SeS (P212121, no. 19), substitutional phosphorus on the sulfur site (site 2 of 2), on 1 of 16 sublattice sites by HSE06+D3(BJ) => theoretical E_LUMO − E_HOMO 0.920 eV, net μ_spin per cell 1 Bohr magnetons, maximum local spin moment 0.283 Bohr magnetons
chalcopyrite Ga0.5Al0.5As by DFT (LDA) (remark: doubtful: it includes the strain energy of another functional's geometry) => formation enthalpy -0.41 eV per atom
Fe3Sn intermetallic (Pm-3m, no. 221), (111) surface, thickness t = 4.3 Å by DFT (LDA) (remark: doubtful: it includes the strain energy of another functional's geometry) => surface formation energy 1.70 J/m²
hafnium tantalum carbide (HfTaC2) (R-3m, no. 166), neutral vacancy on the hafnium sublattice, 28 atoms per supercell, pure elements as reference by DFT (PBEsol) => ΔEf 6.57 eV
MnAl12 (Im-3), Zn substituting for Al, 1 in 24 by DFT (PBEsol) => energy of substitution 0.15 eV
Cd3SSe2 (Cc, no. 9) by SCAN+rVV10 => theoretical energy gap 1.02 eV
MnPt4Pd3 intermetallic (I4/mmm, no. 139) by DFT (r2SCAN) => total magnetic moment per atom 0.71 Bohr magnetons per atom
rhombohedral CuScO2, substitutional rhodium on the copper site, on 1 of 13 sublattice sites by DFT (PBEsol) (remark: doubtful) => theoretical maximum bandgap in the neighbourhood of the Fermi energy 1.359 eV, theoretical E_LUMO − E_HOMO 0.000 eV [experimental value: undoped CuScO2 (3-layer polytype, R-3m): optical gap = 3.88 eV (powder, UV-vis absorption spectra)]